DFT results

r2SCAN, Reuss's bound at 300 K predicts that ScSbO4 [P2/c] has a Reuss bulk modulus KR at room temperature (r2SCAN) of 176.6 GPa. r2SCAN, Reuss's bound at 300 K predicts that ZnSe has a Reuss bulk modulus KR at room temperature (r2SCAN) of 63.3 GPa. When it is measured, the bulk modulus is 62.4 GPa (zincblende). r2SCAN, Reuss's bound at 300 K gives RbKLiFeF6 [F-43m] a Reuss bulk modulus KR at room temperature (r2SCAN) of 42.9 GPa. r2SCAN+rVV10, Reuss's bound at 300 K predicts that CdAl30SiSb32 [P-42m] has a Reuss bulk modulus KR at room temperature (r2SCAN) of 54.9 GPa. r2SCAN, Reuss's bound at 300 K gives Y2Ir3Al [R-3m] a Reuss bulk modulus KR at room temperature (r2SCAN) of 165.4 GPa. r2SCAN, Reuss's bound at 300 K predicts that AlRhO3 [C2/m] has a Reuss bulk modulus KR at room temperature (r2SCAN) of 193.3 GPa. r2SCAN, Reuss's bound at 300 K predicts that LiTi2N3 [Cmcm] has a Reuss bulk modulus KR at room temperature (r2SCAN) of 131.0 GPa. r2SCAN, Reuss's bound at 300 K gives LiN3 [C2/m] a Reuss bulk modulus KR at room temperature (r2SCAN) of 27.4 GPa. In experiments on it, the bulk modulus is 19.1 GPa (equation of state). r2SCAN, Reuss's bound at 300 K predicts that LaTaO4 [C2/c] has a Reuss bulk modulus KR at room temperature (r2SCAN) of 120.3 GPa. r2SCAN, Reuss's bound at 300 K gives WPt3 [P63/mmc] a Reuss bulk modulus KR at room temperature (r2SCAN) of 289.0 GPa. r2SCAN, Reuss's bound at 300 K predicts that AlB2-type ScB2 has a Reuss bulk modulus KR at room temperature (r2SCAN) of 187.6 GPa. In the lab, it shows a bulk modulus of 196 GPa (powder, high-pressure X-ray diffraction). r2SCAN, Reuss's bound at 300 K gives BeAl31As32 [P-43m] a Reuss bulk modulus KR at room temperature (r2SCAN) of 73.8 GPa.